DFT results

Within r²SCAN+rVV10, C24H16Cu4N30 (space group P-1, No. 2) is found to have an elastic tensor component C45 of -2.3 GPa, an elastic tensor component C46 of 0.7 GPa and an elastic tensor component C56 of -1.1 GPa. YPd9Ga2 (space group P4/mmm, No. 123) was studied in r2SCAN, where its number of electrons in occupied 4p states per Ga atom equals 1.9 and its DOS-weighted average of E − EF over occupied Ga 4p states equals -3.84 eV. Within r2SCAN, Ag2PdIrF8 (space group P-1, No. 2) is found to have an elastic tensor component C44 of 11.0 GPa, an elastic tensor component C55 of 8.7 GPa, an elastic tensor component C66 of 22.6 GPa, an elastic tensor component C14 of 1.3 GPa, an elastic tensor component C15 of -2.3 GPa and an elastic tensor component C16 of -1.9 GPa. MgZrRhPt (space group F-43m, No. 216) was studied in r2SCAN (remark: elastically unstable), where its elastic tensor component C11 equals 115 GPa, its elastic tensor component C12 equals 186 GPa and its elastic tensor component C44 equals 68.8 GPa. Within r2SCAN, Na4Ag2SbP (space group Amm2, No. 38) is found to have a NN Ag–P separation of 2.44 Å, a NN Ag–Sb separation of 2.70 Å, a shortest Na–Na bond length of 3.07 Å and a NN Na–P separation of 3.07 Å. Experimentally, C7H8ClN3O4 (Cc) has a volume of 10.35 Å³/atom (100 K, diffraction). C7H8ClN3O4 (space group Cc, No. 9) was studied in r²SCAN+rVV10, where its cell volume per atom equals 9.9 Å³ per atom. Sr2MgPt2In3 (space group Cm) was studied in r2SCAN, where its hyperbolic spectral bandwidth Δ(ħω) equals 0.00 eV and its average interband ε₂ between 800 and 2500 nm equals 31. TiZn6 (space group R-3m) was studied in r2SCAN, where its intraband plasma frequency equals 4.54 eV, its rms electron group velocity at EF equals 4.96 ×10⁵ m/s, its ρ·λ equals 12.8 ×10⁻¹⁶ Ω m², its minimum unscreened plasma frequency equals 4.17 eV, its ωp,max equals 4.71 eV and its ρλ along the most favorable axis equals 12.0 ×10⁻¹⁶ Ω m².